Simulation summary

r2SCAN+rVV10 run on wurtzite GaAs finished: calculated smallest direct band-gap energy Eg,dir = 1.03 eV; vs measured: GaAs (F-43m): band gap 1.4 eV (300 K)
HSE run on NbSbO4 in C2/c finished: calculated smallest direct band-gap energy Eg,dir = 2.64 eV, mass per unit volume = 5.65 g/cc; vs measured: NbSbO4 (Pna21): band gap 3.1 eV (powder); NbSbO4 (stibiocolumbite, Pna21): density 5.728 g/cm³ (calculated from X-ray cell)
r²SCAN run on BN in F-43m finished: calculated smallest direct band-gap energy Eg,dir = 9.58 eV; vs measured: BN (hexagonal (layered), P63/mmc): smallest direct gap 6.42 eV (film, 300 K, photocurrent excitation spectroscopy)
r2SCAN+rVV10 run on B2 NaCl in Pm-3m finished: calculated smallest direct band-gap energy Eg,dir = 5.48 eV; vs measured: NaCl (NaCl structure, Fm-3m): band gap 8.6 eV
HSE run on BaLaInTe3 in Imm2 finished: calculated smallest direct band-gap energy Eg,dir = 1.51 eV, mass per unit volume = 5.43 g/cc
HSE run on defect chalcopyrite CdIn2Se4 finished: calculated smallest direct band-gap energy Eg,dir = 1.86 eV; vs measured: smallest direct gap 1.49 eV (β, absorption edge)
HSE run on NaB2AsO6 in P-31c finished: calculated smallest direct band-gap energy Eg,dir = 5.60 eV
r2SCAN+D3 run on BeCH4Br2 in Ama2 finished: calculated smallest direct band-gap energy Eg,dir = 6.45 eV
HSE run on Rb(AsF3)(BF4) in P-1 finished: calculated smallest direct band-gap energy Eg,dir = 7.33 eV
HSE run on SrMgH4 in Cmc21 finished: calculated smallest direct band-gap energy Eg,dir = 4.25 eV
HSE run on CsIF6 in R-3 finished: calculated smallest direct band-gap energy Eg,dir = 5.26 eV
HSE run on KNbTeS in P63mc finished: calculated smallest direct band-gap energy Eg,dir = 1.33 eV
HSE run on RbH2Br2Cl in Imm2 finished: calculated smallest direct band-gap energy Eg,dir = 6.49 eV
HSE run on Cs2Te5 in Cmcm finished: calculated smallest direct band-gap energy Eg,dir = 0.91 eV
HSE run on ZrPdSn in F-43m finished: calculated smallest direct band-gap energy Eg,dir = 1.45 eV
HSE run on CsCdScSe3 in Cmcm finished: calculated smallest direct band-gap energy Eg,dir = 2.72 eV